Simulation summary

HSE06+D3(BJ) run on Ga5Al3Se7S (space group P3m1, trigonal), +1.5% shear strain between [11-20] and [0001] finished: calculated band gap = 1.7 eV
r2SCAN+SOC run on Ti2MoGe6 (space group C222, orthorhombic), +0.5% biaxial strain in the (001) plane finished: calculated band gap = 0.0 eV
DFT-LDA run on Hf5Ag3 (space group P4/mmm, tetragonal) finished: calculated band gap = 0.0 eV
HSE06 hybrid DFT run on Cu7Tl (space group Fm-3m, cubic) finished: calculated band gap = 0.0 eV
LAK run on wurtzite ZnS (space group P63mc) finished: calculated band gap = 3.2 eV [experimental value: band gap = 3.91 eV (2H, 2 K, gap at Gamma)]
mTASK run on Sr2TaNbN2O4 (space group P4cc, tetragonal), at 2.5 GPa finished: calculated band gap = 2.2 eV
PBEsol+DMFT run on C10H24N2NiO6 (space group C2), at 4 GPa finished: calculated band gap = 4.1 eV
vdW-DF2 run on Cd5HgS5Te (space group P3m1), at 8 GPa finished: calculated band gap = 0.0 eV
DFT-LDA run on TaMoRh8 (space group Cmmm, orthorhombic), +2% biaxial strain in the (001) plane finished: calculated band gap = 0.0 eV
rev-vdW-DF2 run on SnH2F2 (space group C2/c) finished: calculated band gap = 5.0 eV
HSE06 hybrid DFT run on Cs2ReF2I4 (space group I4/mmm, tetragonal) finished: calculated band gap = 2.1 eV
GGA-PBEsol run on FeMn3Ni3 (space group R3m, rhombohedral), -0.8% uniaxial strain along [0001] finished: calculated band gap = 0.0 eV
LDA (VWN) run on 3R-ScCuO2, +4.5% biaxial strain in the (11-20) plane finished: calculated band gap = 1.9 eV [experimental value: unstrained ScCuO2 (3-layer polytype, R-3m): optical gap = 3.88 eV (powder, UV-vis absorption spectra)]
HSE12 run on Cs2K2Zn4Sb3P (space group Cm, monoclinic) finished: calculated band gap = 1.0 eV
r2SCAN-L run on C2H4S2 (space group Pna21), +2.25% shear strain between [010] and [100] (remark: doubtful: the cell may not be fully relaxed) finished: calculated band gap = 2.1 eV
HSE06 hybrid DFT run on WSiO4 (space group I41md, tetragonal), Imm2 order (remark: doubtful: a label or description may not fit the structure that was computed) finished: calculated band gap = 1.8 eV